First-principles data

formula & space group & case & experimental value & theory & remark & result \\
\hline
VIr intermetallic & I4_1/amd, No. 141 & - & VIr (P4/mmm): volume = 13.79 Å³/atom (diffraction) & DFT-PBEsol & - & volume per atom 13.5 A^3/atom \\
RbK3SeSO6 & P3m1, No. 156 & - & - & DFT-PBEsol & - & volume per atom 19.2 A^3/atom \\
gallium aluminum nitride (Ga4AlN5) & I-4m2, No. 119 & at 8 GPa & Al0.2Ga0.8N (alloy, P63mc): optical gap = 3.88 eV (film, 298 K, n-type, on sapphire, transmission cut-off near 320 nm, optical transmission) & mBJ & - & calculated Eg^dir 3.460 eV \\
Nb4Mo3Pt intermetallic & Pmmm, No. 47 & - & - & DFT-HSE06 & - & DOS near EF (about ±0.2 eV) 0.473 states/eV per atom \\
calcium gallium aluminum sulfide (CaGaAlS4) & P4/nbm, No. 125 & - & - & PET-MAD-S 1.6 (machine-learned potential) & - & B0 42 GPa \\
Rb2V2Br5Cl & Amm2, No. 38 & - & - & DFT-PBEsol & not the ground state & volume per atom 28.8 A^3/atom \\
YAuZnAl2 intermetallic & I4mm, No. 107 & - & - & DFT-r2SCAN & - & volume per atom 18.9 A^3/atom \\
titanium sulfide (Ti2S) & P6_3/mmc, No. 194 & on the lattice of Hf2S & - & DFT-r2SCAN & without LO-TO splitting & highest phonon wavenumber at q = 0 (without LO–TO splitting) 227 cm-1 \\
ScZrCdZn intermetallic & P4mm, No. 99 & - & - & DFT-PBEsol & - & minimum optical phonon frequency ω_min at the Γ point (imaginary modes negative) 112.2 cm-1; phonon contribution to the basal-plane electrical resistivity at 300 K 59.28 uOhm cm; e-ph resistivity at 300 K (I ∥ c) 45.89 uOhm cm; λ 0.354; electron mean free path (EMFP) at 300 K 3.808 nm \\
RuPt2 intermetallic & P-3m1, No. 164 & - & - & PET-OMAD-S (machine-learned potential) & - & Voigt–Reuss–Hill shear modulus 111.3 GPa; Hill Young's modulus EH 295.1 GPa; C11 443.8 GPa; C12 227.8 GPa; C13 179.0 GPa; C33 488.4 GPa \\
As2O2S & C2/c, No. 15 & - & - & DFT-HSE06 & - & calculated Eg^dir 2.653 eV \\
KAgAlGaS4 & I-4, No. 82 & - & - & DFT-PBEsol & - & volume per atom 23.1 A^3/atom \\
TiIrRhIn intermetallic & I-4m2, No. 119 & - & - & DFT-r2SCAN & - & ρ 12.20 g/cm^3; mean NN distance 2.742 Å; length of lattice vector a 4.219 Å; c lattice constant 7.005 Å; avg. NN distance at the Ti site (12 neighbors) 2.822 Å \\
tantalum nickel boride (TaNi2B4) & Immm, No. 71 & - & - & LAK & doubtful: it includes the strain energy of another functional's geometry & formation energy per atom -0.40 eV atom⁻¹ \\
cesium indium chloride (Cs3InCl6) & R-3, No. 148 & - & - & DFT-PBEsol & - & mh* (harmonic average over directions) 2.798 m0; C11 25.68 GPa; C12 14.84 GPa; C13 9.20 GPa; C33 16.51 GPa; C44 3.45 GPa \\
Rb2KAu3Bi2 intermetallic & R-3m, No. 166 & - & - & DFT-PBEsol & - & formation energy per atom -0.30 eV atom⁻¹ \\
Ag2CdSiSe4 & Pmn2_1, No. 31 & - & - & AM05 & doubtful: it includes the strain energy of another functional's geometry & formation energy per atom -0.34 eV atom⁻¹ \\
Ag5Al intermetallic & P4/mmm, No. 123 & +0.75% uniaxial strain along [100] & - & PET-OMAD-S (machine-learned potential) & without LO-TO splitting & highest phonon wavenumber at q = 0 (without LO–TO splitting) 233 cm-1 \\
SrMgPtGe2 & I-4m2 & +2.25% biaxial strain in the (001) plane & - & DFT-r2SCAN & - & DOS near EF (about ±0.2 eV) 0.342 states/eV per atom; energy relative to the unstrained structure 7.960 meV atom⁻¹; mean in-plane normal stress in the tension-positive convention 2.616 GPa \\
calcium cobalt silicide (CaCo2Si2) & I4/mmm, No. 139 & - & - & DFT-r2SCAN & - & product of resistivity and electron mean free path along the c direction 12.82 10⁻¹⁶ Ω m² \\
TlAlPAs & Cc & - & - & rev-vdW-DF2 & doubtful: the gap is so narrow that the bands may be inverted & mh* (harmonic average over directions) 0.054 m0 \\
Hg2CdSeTe2 & Imm2, No. 44 & at 3 GPa & - & r2SCANh+SOC & - & calculated VBM–CBM gap 0.26 eV \\
CuAu2BiIn & P3m1 & - & - & SevenNet-0 (machine-learned potential) & - & formation energy per atom 0.00 eV atom⁻¹ \\
cesium rubidium vanadium nitride (CsRbV2N4) & F-43m, No. 216 & +1% uniaxial strain along [110] & - & DFT-r2SCAN & - & minimum optical phonon frequency ω_min at the Γ point (imaginary modes negative) 61.74 cm-1 \\